Simulation summary

formula; space group; functional; cell volume per atom [Å^3/atom]; experimental value
ZrSnTe₄; Cmc2₁; r²SCAN; 33.7; -
La₃SbN₂; C2/m; r²SCAN; 24.2; -
SrUO₂(SeO₃)₂; P-1; HSE06+D3; 15.8; volume = 16.19 Å³/atom (diffraction)
C-type scandium oxide; -; r²SCAN; 11.9; volume = 11.89 Å³/atom (296 K, diffraction)